Computed values

hexagonal HfAgZn (P6̄m2, no. 187) | DFT (r2SCAN) | lowest optical phonon at the zone centre (negative if imaginary) 84.42 cm⁻¹
monoclinic Pb₂Cd₂S₃Te (Pm, no. 6), +3% axial strain in the [010] direction | DFT-PBEsol | lowest optical phonon at the zone centre (negative if imaginary) 22.28 cm⁻¹ | mean electronic relative permittivity 9.225 | long-wavelength refractive index (mean over directions) 3.037
MgPdZn2 (P4/mmm) | DFT-PBEsol | lowest optical phonon at the zone centre (negative if imaginary) 118.5 cm⁻¹ | resistivity from phonons at 300 K (in the basal plane) 5.966 μΩ cm | resistivity from phonons at 300 K (along c) 7.715 μΩ cm | electron-phonon coupling constant λ 0.360 | electrons' mean free path at 300 K 13.71 nm
trigonal magnesium orthogermanate (Mg₂GeO₄) (P3̄m1, no. 164) | PBEsol+D3(BJ) | mean electronic relative permittivity 3.131 | long-wavelength refractive index (mean over directions) 1.770 | birefringence (extraordinary less ordinary index) 0.064; vs experiment: Mg2GeO4 (Fd-3m): refractive index 1.769 (powder, at 589 nm, grain immersion in white light)
LaScS2 (R-3m), on the lattice of LaYS2 | WC+SOC | density of states within about 0.2 eV of the Fermi level 0.625 states/eV per atom | mean Fermi velocity 5.005 10⁵ m/s
rhombohedral ordered CsI₂.₅Cl₀.₅ (R3̄m, no. 166) | DFT-PBEsol | mean electron effective mass 1.90 m_e
orthorhombic Hf₂MoPd (Cmmm, no. 65) | DFT-PBEsol (remark: doubtful: it relaxed to a cell whose proportions differ from the given one's by over 8%) | density of states within about 0.4 eV of the Fermi level 0.672 states/eV per atom
anti-ThCr2Si2-type Er₂BiO₂ | TM | volume 19.7 Å³/atom